First-principles data

HSE06 gives FeGa₃ (space group #136) a ΔH_f of 0.05 eV atom⁻¹. Experimentally, it has a formation enthalpy of -99.2 kJ/mol, or -0.257 eV/atom (powder, 298 K, direct synthesis calorimetry).
r²SCAN+rVV10 gives CdSnP₂ chalcopyrite a ΔH_f of -0.16 eV atom⁻¹. Experiment gives it a formation enthalpy of -89.8 kJ/mol, or -0.233 eV/atom.
PBEsol, at 300 K with vibrations, on the crystal relaxed again in that gives rock-salt CaTe (space group Fm-3m) a mean atomic volume of 31.7 Å^3/atom. Experiment gives it a volume of 31.93 Å³/atom (diffraction).
PBE predicts that fluorite-type LaH₂ (space group #225) has a mean atomic volume of 15.1 Å^3/atom. Experiment gives it a volume of 15.09 Å³/atom (diffraction).
HSE06 predicts that Zn2In2S5 (space group R3m) has a ΔH_f of -0.72 eV atom⁻¹.
r2SCAN gives monazite SmPO₄ an a of 6.350 Å, a b lattice parameter of 6.899 Å, a length of lattice vector c of 8.049 Å and an interaxial angle β of 126.07 deg. Experiment gives SmPO4 (P21/c) b = 6.888 Å (diffraction, on the paper's own axes).
B3LYP gives 6H-B Ba₃NiSb₂O₉ a theoretical VBM–CBM gap of 2.47 eV.
revTPSS predicts that Ta₃N₅ (space group #63) has a theoretical VBM–CBM gap of 1.24 eV.
rVV10 predicts that L12 Pd3Sn (space group Pm-3m) has a mean atomic volume of 16.9 Å^3/atom. In experiments on it, the volume is 15.71 Å³/atom (diffraction).
r²SCANh gives Li₂WO₃(TeO₃) (space group #14) a ΔH_f of -1.99 eV atom⁻¹.
revPBE predicts that Sr (space group #225) has a stiffness matrix element C33 of 13.7 GPa, a stiffness matrix element C44 of 9.1 GPa and a stiffness matrix element C66 of 9.1 GPa. As measured, Sr (Fm-3m) has a C44 of 9.9 GPa (from measured phonon spectra).
r2SCAN predicts that α-YAl₃ has an a of 6.319 Å and a length of lattice vector c of 4.543 Å. Measurements on YAl3 (P63/mmc) find a = 6.276, c = 4.582 Å (Ni3Sn type, single crystal, X-ray diffraction).
r²SCAN+D3, with HSE06's ε∞ predicts that perovskite GdScO₃ has an ε(0) of 24.9. Measurements on it find a static permittivity of 21 (orthorhombic perovskite, single crystal, 298 K).
BLYP predicts that orthorhombic perovskite TbScO₃ (remark: 4f levels left out) has a theoretical VBM–CBM gap of 4.43 eV. Experiment gives TbScO3 (Pnma) a band gap of 5.61 eV (film, ellipsometry).
r²SCAN, corrected for spin-orbit coupling predicts that CsTmCdTe₃ (space group #63) (remark: 4f levels left out) has a theoretical VBM–CBM gap of 1.69 eV. In experiments on it, the band gap is 2.01 eV (orthorhombic).
r²SCAN+D4 gives hexagonal LiIO₃ an a of 5.446 Å and a length of lattice vector c of 5.084 Å. Experimentally, it has a = 5.48, c = 5.17 Å (E2_3).
BEEF-vdW gives AuSe (space group #12) a mean atomic volume of 27.0 Å^3/atom. Experimentally, AuSe (C2/m) has a volume of 23.02 Å³/atom (diffraction).
rev-vdW-DF2 gives SeCl₄ (space group #15) an a of 16.301 Å, a b lattice parameter of 10.004 Å, a length of lattice vector c of 14.624 Å and an interaxial angle β of 116.73 deg.
r²SCAN+D3 predicts that α-Ta₂C has a ΔH_f of -0.71 eV atom⁻¹. When it is measured, the formation enthalpy is -210 kJ/mol (298.15 K).
BEEF-vdW predicts that tetragonal BaMoO₄ has an a of 5.689 Å and a length of lattice vector c of 13.087 Å. When BaMoO4 (I41/a) is measured, a = 5.58, c = 12.82 Å (scheelite, synchrotron powder X-ray diffraction).
G0W0 from HSE06 gives Cs₂SnP₂Se₆ (space group #14) (at the r2SCAN+rVV10 geometry) a theoretical VBM–CBM gap of 3.49 eV. Measurements on it find a band gap of 2.06 eV (monoclinic).
r²SCAN+D4 predicts that Nd₃Ni₁₃B₂ (space group #191) (remark: 4f moments left out) has a spin moment at the Ni site of 0.48 Bohr magnetons.
RPBE gives B2 YMg a bulk modulus of 40 GPa. As measured, it has a bulk modulus of 42 GPa (Voigt average from measured stiffnesses).
r²SCAN0 gives KFeO2 (space group Pbca) (remark: in its own antiferromagnetic order) a magnetic moment per atom of 0.00 Bohr magnetons per atom.
optB88-vdW gives hexagonal Ti₅Si₃ a G_iso of 89.5 GPa, an effective isotropic Young modulus Y of 221 GPa, an effective isotropic Poisson ratio of 0.235, a stiffness matrix element C11 of 274 GPa, a stiffness matrix element C12 of 112 GPa and a stiffness matrix element C13 of 55.3 GPa. In the lab, it shows a shear modulus of 96 GPa (single crystal, Hill average of elastic constants measured by resonance), a Young's modulus of 268 GPa (nanoindentation), a Poisson's ratio of 0.22 (hexagonal D88 (Mn5Si3 type), single crystal, derived from measured single-crystal elastic constants), a C11 of 285 GPa (hexagonal Ti5Si3, 298 K), a C12 of 106 GPa (single crystal, rectangular parallelepiped resonance) and a C13 of 53 GPa.
HSE06 gives CdCl2-type CoCl₂ (cell and atomic positions from r²SCAN+U+rVV10) a theoretical minimum direct energy gap of 4.25 eV. Measurements on CoCl2 (R-3m) find an optical gap of 3.35 eV (single crystal, charge-transfer absorption edge).
r2SCAN gives iseite (Mn₂Mo₃O₈) an energy required to separate the solid into free neutral atoms of 5.63 eV atom⁻¹.
LDA gives hexagonal CrH (space group P63/mmc) a mean atomic volume of 6.4 Å^3/atom.
RPBE gives ZrSeS (space group #156) (remark: it relaxed far from the starting structure) a theoretical minimum direct energy gap of 1.31 eV.
SCAN gives sursassite (Mn₂Al₃Si₃O₁₁(OH)₃) a mean atomic volume of 9.0 Å^3/atom. As measured, Mn2Al3Si3O11(OH)3 (P21/m) has a volume of 9.33 Å³/atom (diffraction).
PBE predicts that V₅Ge₃ (space group #140) has an a of 9.579 Å and a length of lattice vector c of 4.845 Å. Measurements on V5Ge3 (I4/mcm) find a = 9.55, c = 4.83 Å (W5Si3 type).
LAK gives Ta₂NiS₅ (space group #63) a theoretical VBM–CBM gap of 0.24 eV. In the lab, it shows an optical gap of 0.27 eV (for direct transitions, at an unstated temperature, by infrared spectroscopy, on a single crystal).